First-principles data

[r2SCAN meta-GGA] Co1 Ni1 Pd1 S4 in #74: mean atomic volume = 16 Å^3/atom
[r2SCAN meta-GGA] Cu2 Ga1 La1 Si1 in #107: mean atomic volume = 18 Å^3/atom
[r2SCAN meta-GGA] Ba1 Ca2 Ni1 Sr1 in #123: mean atomic volume = 40 Å^3/atom
[r2SCAN meta-GGA] Ca2Ni2Cu in Immm: mean atomic volume = 18 Å^3/atom
[r2SCAN meta-GGA] Cu5 Sc12 Sn1 in #71: mean atomic volume = 21 Å^3/atom
[r2SCAN meta-GGA] Co1 Si3 Zr3 in #12: mean atomic volume = 16 Å^3/atom
[r2SCAN+rVV10] (NH4)2Mo4O13 in P-1: mean atomic volume = 11 Å^3/atom; vs observed: volume 10.94 Å³/atom (diffraction)
[r2SCAN meta-GGA] As4 Au1 La2 Pd3 in #115: mean atomic volume = 20 Å^3/atom
[r2SCAN+U] Mo1 Na2 O6 Sc2 in #12: mean atomic volume = 13 Å^3/atom
[r2SCAN meta-GGA] Cu3 Ga8 Sc3 in #71: mean atomic volume = 16 Å^3/atom
[r2SCAN+rVV10] C6H12N2O5S in #2: mean atomic volume = 8 Å^3/atom; vs observed: volume 8.58 Å³/atom (100 K, diffraction)
[r2SCAN meta-GGA] Ca4 Cu1 Pd3 in #25: mean atomic volume = 23 Å^3/atom